First-principles data

| Formula | Space group | System | Method | Remark | Average volume per atom [A^3/atom] | experimental value |
|---|---|---|---|---|---|---|
| Ba2MgS2Br2 | I4/mmm | - | DFT-PBEsol | - | 28.5 | - |
| CIN | R3m | at 1 GPa | r2SCAN+D3(BJ) | - | 23.3 | - |
| ZrPo | P63/mmc | +0.5% uniaxial strain along [1-100] | MS1 | - | 25.5 | unstrained ZrPo (P63/mmc): volume = 24.30 Å³/atom (diffraction) |
| YScSe | P4/nmm | -0.8% biaxial strain in the (001) plane | DFT-PBEsol | - | 20.8 | - |
| FeNi2Au | R-3m | -0.75% biaxial strain in the (0001) plane | EAM (force field) | - | 12.8 | - |
| HgTe | P63/mmc | at 2 GPa | DFT-r2SCAN | doubtful: it relaxed to a cell whose proportions differ from the given one's by over 8% | 33.9 | HgTe (F-43m) at ambient pressure: volume = 33.85 Å³/atom (diffraction) |
| LaIrGe3 | I4mm | - | DFT-r2SCAN | - | 20.0 | - |
| ordered Cd0.5Zn0.5Se0.5Te0.5 | R3m | - | PET-MAD-S 1.6 (machine-learned potential) | - | 28.7 | - |
| D022 VAl3 | I4/mmm | - | MACE-MPA-0 (machine-learned potential) | - | 14.2 | - |
| In3B2As2Sb3 | Cm | - | DFT-PBEsol | - | 24.6 | - |
| Sc2IrCu | Fm-3m | - | r2SCAN+SOC | - | 16.7 | - |
| CsAgCdSe2 | I-4m2 | - | BLYP | - | 33.0 | - |
| Ta6W5Nb | Immm | - | DFT-r2SCAN | - | 17.0 | - |
| MgMoN2 | P-6m2 | - | PET-OMAD-S (machine-learned potential) | - | 9.9 | MgMoN2 (P63/mmc): volume = 9.68 Å³/atom (298 K, diffraction) |
| ordered CdS0.6Se0.4 | Immm | - | DFT-r2SCAN | - | 21.4 | - |
| Ba2Ag4CuGe3 | P-4m2 | - | vdW-DF2 | - | 25.8 | - |
| MnCo2In3 | P4/mmm | - | MACE-MPA-0 (machine-learned potential) | - | 16.1 | - |
| ordered InSb0.5As0.5 | P-6m2 | at 2 GPa | DFT-r2SCAN | - | 25.1 | - |
| 2H-TaS2 | - | +1% biaxial strain in the (0001) plane | HSE06+D3(BJ) | - | 18.3 | unstrained TaS2 (P63/mmc): volume = 19.18 Å³/atom (diffraction) |
| Zr8Rh2FeNi | P4212 | -1.5% biaxial strain in the (001) plane | MACE-MPA-0 (machine-learned potential) | - | 19.3 | - |
| CdGeS2 | P4/mmm | - | GAM | - | 21.8 | - |
| Ni2V2O7 | C2/c | - | PBEsol0 | not the ground state | 12.8 | Ni2V2O7 (P21/c): volume = 11.33 Å³/atom (diffraction) |
| SnAu2InBi | P3m1 | - | DFT-HSE06 | - | 28.2 | - |
| Mn2FeCoC4 | I-4 | - | DFT-PBEsol | - | 9.5 | - |
| Co6Ni2SiGe3 | P3m1 | - | DFT-PBEsol | - | 11.0 | - |
| Li2BaSiSe4 | I-42m | - | MACE-MPA-0 (machine-learned potential) | - | 25.5 | - |
| Co2Pt2PdNi | P4mm | -1.5% biaxial strain in the (001) plane | EAM (force field) | - | 12.8 | - |
| MgZnSiAl2 | I4mm | +3% uniaxial strain along [110] | SevenNet-0 (machine-learned potential) | - | 18.1 | - |
| La2YAg3O6 | C2/m | - | SevenNet-l3i5 (machine-learned potential) | - | 18.9 | - |
| orthorhombic ZnSnN2 | Pna21 | - | SevenNet-0+D3(BJ) (machine-learned potential) | - | 13.7 | - |
| ordered TiIn0.5Al0.5 | P4/mmm | -0.8% biaxial strain in the (100) plane | DFT-r2SCAN | - | 17.3 | - |
| CO2 | Cmce | at 4 GPa | rVV10 | - | 11.4 | CO2 (Pa-3) at ambient pressure: volume = 14.82 Å³/atom (150 K, diffraction) |